Relaxed structures from a DFT study of Ti on As's site in As2Se3 (P21/c)

They can include metastable forms and reference structures, such as a clean host or a free molecule. Learned potentials proposed many of the starting structures, and made any amorphous part.

A periodic cell (As23Se36Ti, charge -1), relaxed in HSE06 with forces of up to 0.16 eV/Å left:
60
Lattice="0 9.9959 0 0.1042 0 12.0943 12.9675 0 0.0064" pbc="T T T"
As 8.118 6.777 0.147
As 3.768 6.758 0.153
As 12.417 6.793 0.156
Se 0.125 8.843 1.174
Se 4.42 8.807 1.176
Se 8.714 8.847 1.16
Se 6.217 1.989 1.458
Se 2.004 2.061 1.518
Se 10.703 1.954 1.577
Se 6.586 5.961 1.842
Se 2.234 5.979 1.859
Se 10.885 6.032 1.871
As 5.979 8.051 2.848
As 10.29 8.139 2.842
As 1.65 8.084 2.861
As 0.582 3.042 3.191
As 4.814 3.009 3.168
As 9.201 2.968 3.154
Se 8.539 0.883 4.138
Se 4.229 0.934 4.231
Se 12.981 0.941 4.207
Se 4.6 7.032 4.567
Se 0.263 7.074 4.577
Se 8.945 7.056 4.559
Se 6.407 3.781 4.801
Se 2.168 3.854 4.814
Se 10.68 3.738 4.88
As 7.027 1.732 5.843
As 11.368 1.695 5.889
As 2.695 1.834 5.917
As 1.645 8.242 6.209
As 5.996 8.196 6.189
As 10.318 8.214 6.197
Se 2.296 6.191 7.234
Se 6.653 6.156 7.233
Se 10.96 6.174 7.251
Se 8.44 2.858 7.457
Se 12.718 2.855 7.469
Se 4.079 3.016 7.521
Se 4.497 9.029 7.897
Se 8.752 9.04 7.859
Se 0.14 9.071 7.917
As 3.87 6.931 8.895
As 8.21 6.943 8.898
As 12.52 6.965 8.913
As 6.956 1.846 9.041
As 2.688 2.024 9.24
Ti 11.313 2.305 9.47
Se 6.629 3.9 10.222
Se 2.199 4.117 10.287
Se 9.352 1.134 10.475
Se 10.806 4.43 10.577
Se 6.818 7.935 10.619
Se 2.505 7.956 10.62
Se 11.19 8.036 10.631
Se 4.286 1.197 10.86
Se 13.011 1.253 10.897
As 9.439 3.006 11.933
As 5.021 3.209 11.891
As 0.69 3.229 11.993

A periodic cell (As23Se36Ti, charge -1), relaxed in DD-RSH-CAM with forces of up to 0.15 eV/Å left:
60
Lattice="0 9.9959 0 0.1042 0 12.0943 12.9675 0 0.0064" pbc="T T T"
As 3.767 6.759 0.157
As 8.119 6.78 0.153
As 12.41 6.79 0.16
Se 0.12 8.842 1.177
Se 4.418 8.809 1.178
Se 8.711 8.853 1.164
Se 6.216 1.988 1.457
Se 2.002 2.058 1.517
Se 10.703 1.96 1.579
Se 6.585 5.961 1.845
Se 2.233 5.976 1.86
Se 10.882 6.028 1.875
As 5.976 8.052 2.848
As 10.286 8.137 2.841
As 1.645 8.081 2.861
As 0.586 3.046 3.19
As 4.816 3.009 3.168
As 9.205 2.971 3.154
Se 8.541 0.885 4.137
Se 4.236 0.932 4.231
Se 12.982 0.946 4.206
Se 4.601 7.032 4.568
Se 0.263 7.071 4.579
Se 8.945 7.055 4.56
Se 6.411 3.784 4.798
Se 2.175 3.857 4.809
Se 10.68 3.748 4.88
As 7.029 1.735 5.839
As 11.37 1.703 5.882
As 2.702 1.839 5.914
As 1.644 8.241 6.209
As 5.996 8.195 6.191
As 10.316 8.212 6.198
Se 2.294 6.192 7.239
Se 6.654 6.157 7.235
Se 10.956 6.175 7.255
Se 8.44 2.869 7.456
Se 12.719 2.86 7.466
Se 4.083 3.022 7.519
Se 4.496 9.026 7.899
Se 8.752 9.042 7.86
Se 0.137 9.064 7.917
As 3.868 6.929 8.899
As 8.21 6.945 8.9
As 12.516 6.962 8.918
As 6.955 1.847 9.036
As 2.692 2.019 9.234
Ti 11.309 2.282 9.454
Se 6.63 3.896 10.223
Se 2.195 4.107 10.286
Se 9.337 1.144 10.493
Se 10.815 4.423 10.564
Se 6.82 7.935 10.622
Se 2.505 7.955 10.623
Se 11.187 8.034 10.634
Se 4.291 1.196 10.855
Se 13.035 1.241 10.885
As 9.441 3.025 11.936
As 5.02 3.205 11.89
As 0.681 3.218 11.991
